Calculated properties

[PET-OMat-S (machine-learned potential)] Ag₅Pt (P6̄m2, #187): elastic constant C44 = 26.23 GPa, Poisson's ratio (Hill average) = 0.351, longitudinal speed of sound in a polycrystal = 3.624 km/s, transverse speed of sound in a polycrystal = 1.734 km/s, elastic Debye temperature = 224.7 K
[hybrid DFT (HSE06)] Ba₂CuLiSb₂ (P6̄m2, #187): computed smallest direct gap = 1.054 eV, hole mass (harmonic mean over directions) = 0.165 m_e
[DFT (PBEsol)] Ca3GaO (Pm-3m): bulk modulus = 55 GPa
[MACE-MPA-0 (machine-learned potential)] Sc2HfMn (P4/mmm): volume = 20 Å³/atom
[DFT (LDA)] B₂CIr₂La (I4/mmm, #139): density of states within about 0.2 eV of the Fermi level = 0.399 states/eV per atom
[DFT (PBEsol)] As₃BeGe₂MgP (P1, #1): density = 4.220 g/cm³, mean distance to the nearest neighbour = 2.301 Å, lattice constant a = 5.543 Å, lattice constant b = 5.582 Å, lattice constant c = 6.764 Å, mean distance from P to its 4 nearest neighbours = 2.343 Å
[DFT (r2SCAN)] Mo2RhNi (I4/mmm): resistivity from phonons at 300 K (in the basal plane) = 18.76 μΩ cm, resistivity from phonons at 300 K (along c) = 33.33 μΩ cm, electron-phonon coupling constant λ = 0.797, electrons' mean free path at 300 K = 5.149 nm
[PET-OMat-S+D3(BJ) (machine-learned potential)] AlAs₄In₃ (R3m, #160), +2.4% [112̄0] uniaxial strain: energy relative to the unstrained cell = 3.378 meV/atom, uniaxial stress, positive in tension = 1.686 GPa
[DFT (PBEsol)] Al₃CoCu₂ (C2/m, #12): volume = 12 Å³/atom
[r2SCAN+rVV10] InS₆Sb₂Sc (R3m, #160), -1.5% isotropic strain within the (0001) plane: lattice constant a = 3.762 Å, lattice constant c = 55.66 Å, density = 4.349 g/cm³, mean distance to the nearest neighbour = 2.609 Å, shortest distance from Sc to its first shell of neighbours = 2.478 Å, longest distance from Sc to its first shell of neighbours = 2.752 Å
[DFT (r2SCAN)] HfZrMoN3 (P-6m2): lattice constant a = 3.051 Å, lattice constant c = 16.64 Å, density = 10.09 g/cm³, mean distance to the nearest neighbour = 2.211 Å
[DFT (PBEsol)] RbN3 (I4/mcm), on the lattice of CsN3 (remark: without LO-TO splitting): highest zone-center phonon frequency = 2072 cm-1; vs observed: unstrained RbN3 (I4/mcm): highest zone-centre phonon 2008 cm⁻¹ (infrared)
[MEAM (force field)] L12 MnNi₃, +2% [001] uniaxial strain: energy relative to the unstrained cell = 1.844 meV/atom, uniaxial stress, positive in tension = 2.658 GPa
[PET-OMAD-S (machine-learned potential)] Al₆MoTi₄W (C2/m, #12): volume = 15 Å³/atom
[DFT (PBEsol)] HgIn₄Sb₄Se (R3m, #160), at the lattice parameters of HgIn₄As₄Se (remark: without LO-TO splitting): highest zone-center phonon frequency = 247 cm-1
[r2SCAN+D3(BJ)] CaO₈Tc₂ (P3̄m1, #164): mean electron effective mass = 1.82 m_e